Simulation summary

Measurements on GaN (Fm-3m) find a bulk modulus of 208 GPa (rock salt, high-pressure phase, bulk sample, high-pressure X-ray diffraction). DFT-PBE gives B1 GaN a bulk modulus B of 206 GPa.
PBE+D3(BJ) predicts that ZnGeN₂ in R3m has a bulk modulus B of 150 GPa.
PET-MAD-S 1.6 (machine-learned potential) predicts that Ag₆ZnIn intermetallic in P4/mmm has a bulk modulus B of 79 GPa.
MACE-MPA-0 (machine-learned potential) gives Ga₂AlPAs₂ in P3m1 a bulk modulus B of 76 GPa.
DFT-PBEsol gives Al₃Mn intermetallic in Pm3̄m a bulk modulus B of 117 GPa.
Experimentally, InN (wurtzite, P63mc) has a bulk modulus of 125.5 GPa (fitted with unusually high pressure derivative 12.7, angle-dispersive X-ray diffraction). DFT-PBE gives InN (indium nitride) in F4̄3m a bulk modulus B of 121 GPa.
SevenNet-0 (machine-learned potential) gives LiScF₄ (lithium scandium fluoride) in R3̄m a bulk modulus B of 59 GPa.
DFT-r2SCAN predicts that LiWRu₂ intermetallic in Fm3̄m has a bulk modulus B of 235 GPa.
PET-MAD-S 1.6 (machine-learned potential) predicts that HfGeN₂ in C2/m has a bulk modulus B of 119 GPa.
MACE-MPA-0 (machine-learned potential) predicts that Sc2NbSbO8 in Cm has a bulk modulus B of 146 GPa.
DFT-PBEsol gives LaLuO₃ (lanthanum lutetium oxide) in P3m1 a bulk modulus B of 136 GPa.
PET-OMat-S (machine-learned potential) predicts that CaAs2O6 in P-31m has a bulk modulus B of 116 GPa.
As measured, HfC (Fm-3m) has a bulk modulus of 241 GPa (298 K). DFT-PBE predicts that rock-salt HfC in Fm3̄m has a bulk modulus B of 238 GPa.
PET-OMat-S (machine-learned potential) gives V2WHfN4 in P3m1 a bulk modulus B of 308 GPa.
In experiments on Ti (P63/mmc), the bulk modulus is 105 GPa. RPBE gives fcc Ti a bulk modulus B of 104 GPa.
SevenNet-0 (machine-learned potential) gives Sr₂ZrRuO₆ (strontium zirconium ruthenium oxide) in P4/mmm a bulk modulus B of 154 GPa.
DFT-r2SCAN predicts that CSi₇ in I4̄2m has a bulk modulus B of 117 GPa.
PET-OMat-S (machine-learned potential) predicts that TiVMnCu intermetallic in P4mm has a bulk modulus B of 158 GPa.
PET-OMat-S (machine-learned potential) gives TiMoN₂ (titanium molybdenum nitride) in P3̄m1 a bulk modulus B of 299 GPa.
In experiments on InSe (R3m), the bulk modulus is 24 GPa (3-layer polytype, single crystal, single-crystal X-ray diffraction under pressure). PBE+D3(BJ) gives γ-InSe in R3m a bulk modulus B of 27 GPa.
MACE-MPA-0 (machine-learned potential) gives Mg5S4Se in Cm a bulk modulus B of 54 GPa.
DFT-PBE predicts that YSc₂N₃ (yttrium scandium nitride) in Immm has a bulk modulus B of 181 GPa.
Experimentally, CrN (Fm-3m) has a bulk modulus of 257 GPa (powder, 300 K, synchrotron X-ray diffraction in a large-volume press). DFT-PBE predicts that rock-salt CrN (remark: not the ground state) has a bulk modulus B of 200 GPa.
DFT-PBE predicts that GeSi₇ in I4̄2m has a bulk modulus B of 85 GPa.
Stillinger-Weber (force field) predicts that ZnHgSeTe in R3m has a bulk modulus B of 55 GPa.
DFT (LDA) predicts that Mn₆IrNiN₂ (manganese iridium nickel nitride) in P4/mmm has a bulk modulus B of 338 GPa.
DFT (LDA) gives YGaN₂ (yttrium gallium nitride) in P3m1 a bulk modulus B of 138 GPa.
MACE-MPA-0 (machine-learned potential) predicts that MnFe₂PtNi₈ intermetallic in Pmmm has a bulk modulus B of 203 GPa.
Experimentally, ZnSe (F-43m) has a bulk modulus of 64.57 GPa. DFT (LDA) gives wurtzite ZnSe a bulk modulus B of 69 GPa.
SevenNet-l3i5 (machine-learned potential) predicts that KLaHf₂O₆ (potassium lanthanum hafnium oxide) in Pmm2 has a bulk modulus B of 146 GPa.
MACE-MPA-0 (machine-learned potential) gives K₃TaNb₂O₉ (potassium tantalum niobium oxide) in Cm a bulk modulus B of 103 GPa.
DFT-PBEsol predicts that AuGaPAs in Pmm2 has a bulk modulus B of 82 GPa.